Crystal, Symmetry, System, Functional, Remark, Result, experiment
ordered Hf0.75Zr0.25O2, Cmmm, at 10 GPa, r2SCAN, -, cell length a 7.058 angstrom; lattice constant b 9.982 angstrom; cell length c 3.529 angstrom; density 10.08 g/cm^3; mean nearest-neighbor separation 2.156 angstrom; shortest center-to-vertex distance in the Hf coordination polyhedron 2.152 angstrom, -
Ga2B2N3As, Pmm2, on the lattice of Al2B2N3As, optB88-vdW, -, computed lowest direct bandgap 1.317 eV, -
ordered In0.5Ga0.5S, P63mc, -, PET-OMat-S+D3(BJ) (machine-learned potential), -, lowest optical phonon frequency at Γ (imaginary shown as negative) 22.07 cm⁻¹, -
LuAuSn, F-43m, -, MACE-MPA-0 (machine-learned potential), -, V/N 24.4 Å^3/atom, volume = 23.58 Å³/atom (diffraction)
SiO2, I41/amd, -, SevenNet-0+D3(BJ) (machine-learned potential), -, E_form -2.69 eV atom⁻¹, "SiO2 (P3121): formation enthalpy = -910.9 kJ/mol (298 K, Kubaschewski thermochemical tables)"
ordered Sn0.5Ge0.5, P63/mmc, at 4.5 GPa, LDA, -, total DOS at the Fermi energy 0.460 states/eV per atom, -
Hf4C3N, R-3m, +2.4% biaxial strain in the (11-20) plane, PET-OMat-S (machine-learned potential), -, V/N 12.8 Å^3/atom, -
Ga2SiTe, P3m1, +2% biaxial strain in the (0001) plane, LDA, -, energy relative to the unstrained structure 8.757 meV atom⁻¹; ⟨σ∥⟩ (tension positive) 2.658 GPa, -
L10 NiFe, P4/mmm, -0.5% biaxial strain in the (001) plane, PBE, -, strain along the (001) plane normal 0.491 %, -
TiPdSi2, P21/m, at 6 GPa, WC, -, DOS near EF (about ±0.2 eV) 0.324 states/eV per atom, -
InGa3Al2P6, Pm, "+1.5% uniaxial strain along [010], other dimensions held", GW (G₀W₀@PBE), -, computed E_gap 2.17 eV, -
SnBiSbS4, -, two-dimensional crystal, PBE+D3(BJ), doubtful, E_vac − E_VBM 5.88 eV, -
ordered TaMoSe0.5Te3.5, Pm, -, rVV10, -, V/N 26.5 Å^3/atom, -
Mg3Cd2ZnSe6, P1, P1 order with 60% unlike pairs, HSE06@PBE, -, computed E_gap 2.47 eV, -
SiSn, Cm, -, HSE06, -, computed E_gap 0.49 eV, -
BaTiO3, Amm2, -, LDA, -, computed E_gap 1.92 eV, BaTiO3 (P4mm): band gap = 3.2 eV